DFT results

Ge1 In1 Te2 (space group R-3m), under uniaxial strain of +1% in the [1-100] direction, other dimensions fixed / DFT-LDA (remark: without LO-TO splitting) / highest Γ-point phonon frequency 148 cm^-1
CdHgZn2Se4 (space group P3m1) / DFT (PBEsol) (remark: doubtful) / κL along the c axis at 300 K 0.976 W/mK
Fe2 Na2 O1 S2 (space group I4/mmm) / r2SCAN meta-GGA (remark: without LO-TO splitting) / highest Γ-point phonon frequency 523 cm^-1
Ti2Cr2CN (space group Imma) / r²SCAN+rVV10 / density of states within about 0.4 eV of the Fermi energy 0.453 states/eV per atom / mixing enthalpy with respect to P4/nmm TiCrN and P4/nmm TiCrC -6.663 meV/atom
ordered AlSnSe1.5S0.5 (space group Fmm2), uniaxial [010] strain of -4.5% / PET-OMat-S (machine-learned potential) (remark: without LO-TO splitting) / highest Γ-point phonon frequency 425 cm^-1
Mg1 Pt4 Sb4 Y3 (space group P-43m) / r2SCAN meta-GGA / polycrystalline longitudinal sound velocity 4.264 km s⁻¹ / polycrystalline shear wave velocity 2.268 km s⁻¹ / Debye temperature from elastic wave velocities 264.6 K
ordered GeS0.4Te0.6 (space group Cm) / DFT (PBEsol) / calculated Eg^dir 0.445 eV
tetragonal KN3 (space group I4/mcm) / DFT (PBEsol) / atomic volume 16 Å³ per atom; vs expt.: volume = 16.62 Å³/atom (diffraction)
ordered Sc0.2Al0.8N (space group I4/m) / TASK / hole conductivity effective mass (directional harmonic mean) 0.500 m_e
Nb3CoAl3Ga2 (space group P-62m) / MACE-MPA-0 (machine-learned potential) / lowest q = 0 optical phonon frequency ν_opt (minus sign if imaginary) 118.2 cm^-1
N2 V3 (space group R-3c) / HSE06 hybrid DFT / atomic volume 9 Å³ per atom
Ba1 I1 O6 Tl1 (space group P312) / r2SCAN meta-GGA / atomic volume 17 Å³ per atom
Al2Se5 (space group C2/m), -1% uniaxial strain along [010] / SCAN+rVV10 / atomic volume 25 Å³ per atom
trigonal AgC2N3 (space group P3121), under +6.75% shear between [0001] and [11-20] / r2SCAN meta-GGA / average nearest-neighbor distance 1.334 Å / min. Ag–1NN distance 2.047 Å / maximum first-shell Ag–neighbour separation r_max 2.060 Å
r-BN (space group R3m), uniaxial [11-20] strain of +1% / r²SCAN+rVV10 / lowest q = 0 optical phonon frequency ν_opt (minus sign if imaginary) 763.3 cm^-1 / average κL at 300 K 317.1 W/mK / κL (⊥ c, 300 K) 469.7 W/mK / isotropic average of the lattice thermal conductivity tensor at 300 K in the absence of isotopic disorder 376.6 W/mK; vs expt.: unstrained BN (cubic, F-43m): thermal conductivity = 6 W/(cm K) (300 K); unstrained BN (phase not stated): thermal conductivity = 390 W/(m K) (polycrystal, in the basal plane, 300 K, pyrolytic, 4.4% porosity)
K1 S1 Sb1 (space group P21/m) / MACE-MPA-0 (machine-learned potential) (remark: without LO-TO splitting) / highest Γ-point phonon frequency 356 cm^-1